PW91 gives a 2D form of tantalum(IV) selenide (uniaxial strain ε_yy = -1%, y in-plane and ⊥ shortest lattice vector) a theoretical bandgap energy of 0.00 eV.
SevenNet-0+D3(BJ) (machine-learned potential) gives CdZnPt2F12 (space group P-1) (-1.5% biaxial strain in the (001) plane) a ΔE vs. the undeformed cell of 0.849 meV/atom and an average of the two in-plane principal stresses (tension taken as positive) of -0.684 GPa.
HSE06@PBE predicts that LaYAl2O6 (space group P4/mmm) has a theoretical bandgap energy of 4.88 eV.
MACE-MPA-0 (machine-learned potential) gives Fe₂BiScO₆ (space group R3) a lowest optical phonon frequency at Γ (imaginary shown as negative) of 110.8 cm^-1.
revPBE predicts that a 2D form of BiSb₃Te₆ has a conduction band minimum below the vacuum level of 3.88 eV.
PBEsol gives SnZnSi2O6 (space group C2/c) (+2.25% biaxial strain in the (100) plane, other dimensions held) an effective mass of electrons of 1.01 m₀.
PET-MAD-S 1.6 (machine-learned potential) predicts that Ag₂CsCl₃ (space group Cmcm) has a formation energy from the elements of -1.18 eV atom⁻¹.
PET-OMat-S (machine-learned potential) predicts that CoLi₆As₂ (space group P-62m) has an elastic modulus C44 of 5.18 GPa and a Voigt-Reuss-Hill Poisson ratio ν_VRH of 0.315.
PBEsol predicts that AlB₃As₄ (space group P-43m) (biaxial ε_∥ = -1.5%, (001) plane) has a theoretical bandgap energy of 0.60 eV.
LDA gives FeSe (space group Cmme) (+2.4% biaxial strain in the (001) plane) a density of electronic states g(E) within roughly 0.4 eV on either side of the Fermi level of 0.674 states/eV per atom, a largest local magnetic moment (spin contribution) of 1.389 μ_B, a ΔE vs. the undeformed cell of 6.675 meV/atom and an average of the two in-plane principal stresses (tension taken as positive) of 2.333 GPa.
PBE+D3 predicts that GaAlCu₂O₄ (space group P-3m1) has a theoretical bandgap energy of 1.41 eV. Experiment gives CuAl0.5Ga0.5O2 (alloy, R-3m) a band gap of 2.84 eV (optical absorption).
PBEsol predicts that Zn₂SSe (space group R3m) has a formation energy from the elements of -0.73 eV atom⁻¹.
LDA gives trigonal tellurium an average volume per atom of 31.8 Å3/atom. Experiment gives it a volume of 33.99 Å³/atom (diffraction).
LDA gives arsenopyrite iron arsenide sulfide ((100) in-plane biaxial strain of -3%, no out-of-plane cell relaxation) an effective mass of electrons of 2.32 m₀.
PBE gives InGaAl4Sb6 (space group P3m1) (remark: without LO-TO splitting) a maximum zone-center phonon frequency (no LO-TO splitting) of 314 cm^-1.
TPSS gives Mo₃Ti₃C₄Si₂ (space group P3m1) (biaxial ε_∥ = +1.6%, (0001) plane) a density of electronic states g(E) within roughly 0.4 eV on either side of the Fermi level of 0.486 states/eV per atom.